Computed values

Compound; Symmetry; Theory; Cell volume per atom [A^3/atom]; measured
PdCrO2 delafossite; -; AM05; 10.8; -
HoAu3; No. 59; PET-OMat (a learned potential that was trained on PBE), at its own relaxed structure and not DFT's; 19.9; volume = 19.13 Å³/atom (diffraction)
CeRhIn5; No. 123; BEEF-vdW; 24.7; -
LaAuSb2; No. 129; vdW-DF-cx; 25.5; volume = 25.66 Å³/atom (diffraction)
Ba2B10O17; No. 2; optB86b-vdW; 10.6; volume = 10.64 Å³/atom (296 K, diffraction)
celestine (SrSO4); No. 62; r2SCANh; 12.8; volume = 12.83 Å³/atom (diffraction)
perovskite KNiF3; -; revTPSS; 13.0; -
BaHgS2; Pmc21; DFT (PBE); 28.9; volume = 27.86 Å³/atom (296 K, diffraction)